DFT results

Crystal	Space group	System	Functional	Remark	Result	lab value
Ga2In3AlN6	Pmm2	at 4 GPa	PBEsol	doubtful: the gap is so narrow that the bands may be inverted	electron effective mass m* 0.25 mₑ	-
cubic WO3	Pm-3m	under biaxial strain of +0.5% in the (001) plane	PBE	doubtful	harmonic average of the effective mass of holes over crystal directions 1.782 mₑ	-
tetragonal NbHf2VO8	I-4	-	r2SCAN	-	ρ 8.112 g/cm3; average distance from each atom to its closest neighbor 1.952 Å; cell parameter a 4.987 Å; lattice constant c 10.35 Å; average V-site bond length (4 nearest neighbors) 1.945 Å	-
alpha-InCuSe2	-	under biaxial strain of -1.5% in the (001) plane	PET-OMat-S+D3(BJ) (machine-learned potential)	-	min. optical phonon freq. at Γ (imag. as negative) 48.42 cm-1	-
rhombohedral NbLiSe3	R-3c	at 1 GPa	vdW-DF-cx	-	calculated electronic band gap 0.00 eV	-
SnSeTe	-	sheet	r2SCAN	doubtful	WF 5.41 eV	-
rock salt SiC	-	-	PET-MAD-S 1.6 (machine-learned potential)	without LO-TO splitting	ω_max(Γ) 408 cm-1	SiC (3-layer polytype, F-43m): highest zone-centre phonon 795 cm⁻¹ (Raman)
orthorhombic Al5P2As2Sb	Imm2	-	HSE06	-	calculated electronic band gap 1.66 eV	-
rhombohedral AlAu5	R32	-	PET-OMat-S (machine-learned potential)	-	stiffness matrix element C11 128.2 GPa; stiffness matrix element C12 139.7 GPa; stiffness matrix element C13 117.6 GPa; stiffness matrix element C33 166.5 GPa; stiffness matrix element C44 -15.99 GPa	-
monoclinic GeSi3O8	C2	biaxially strained by -2.25% in the (001) plane, cell otherwise fixed	PBE	-	average distance from each atom to its closest neighbor 1.639 Å; minimum first-shell distance around Ge 1.754 Å; maximum first-shell Ge–neighbour separation r_max 1.755 Å	-
hexagonal Co6ZrGe6	P6/mmm	under biaxial strain of -1.5% in the (0001) plane	r2SCAN	-	density of states within about 0.4 eV of the Fermi energy 0.625 states/eV per atom	-
trigonal ZnMg2O3	P-3m1	under biaxial strain of +2% in the (0001) plane	PBEsol	without LO-TO splitting	ω_max(Γ) 593 cm-1	-
rhombohedral FeCr3O6	R3	biaxially strained by -3% in the (0001) plane, cell otherwise fixed	PBEsol	-	net spin moment 0.20 Bohr magnetons per atom	-
trigonal Al2YN3	P-3m1	-	WC	-	formation energy per atom -1.29 eV atom⁻¹	-
L12 Pd3Fe	-	-	EAM (force field)	-	atomic volume 14.0 Å^3/atom	-
MgZnO2	R-3m	+2.4% uniaxial strain along [0001], other dimensions held	PBE	-	min. optical phonon freq. at Γ (imag. as negative) 134.4 cm-1; average high-frequency dielectric constant 4.134	-
MgLa6In	P4/mmm	on the lattice of MgLa6Al	PBE	-	density of states within about 0.2 eV of the Fermi energy 1.235 states/eV per atom	-
wurtzite InSb	-	-	PBEsol+D4	-	atomic volume 33.9 Å^3/atom	InSb (F-43m): volume 33.98 Å³/atom (diffraction)
orthorhombic Hf2NTe	Pmm2	-	PBE	-	atomic volume 18.1 Å^3/atom	-
Fe4Se3Te	Pmm2	+2% biaxial strain in the (001) plane	PBEsol	-	atomic volume 15.8 Å^3/atom	-
triclinic ZrHf2Si3N8	P1	under biaxial strain of +2% in the (010) plane	PBEsol	-	maximum first-shell Zr–neighbour separation r_max 2.216 Å; strain perpendicular to the (010) plane -1.457 %	-
rhombohedral BiZnF6	R-3	uniaxial [0001] strain of +2.4%, laterally clamped	PBEsol	-	density of states within about 0.2 eV of the Fermi energy 0.228 states/eV per atom; energy relative to the unstrained structure 0.528 meV/atom; applied uniaxial stress (σ > 0 for tension) 1.175 GPa	-
V	Im-3m	-	revPBE	-	density of states within about 0.2 eV of the Fermi energy 1.834 states/eV per atom; average Fermi velocity 3.782 10⁵ m/s; directionally averaged bare plasma frequency 7.822 eV; ρ_0λ averaged over transport directions 3.602 10⁻¹⁶ Ω m²	plasma energy 4.92 eV (from infrared Drude fit, optical)
orthorhombic AuPdGe2	Pmn21	-	PBEsol	-	density of states within about 0.2 eV of the Fermi energy 0.402 states/eV per atom	-